Simulation summary

formula  method  calculated widest DOS gap near the Fermi level EF [eV]  calculated E_gap (HOMO-LUMO) [eV]  measured
matlockite-type BaFBr  WC  4.665  4.665  optical gap = 7.6 eV (excitation spectrum threshold)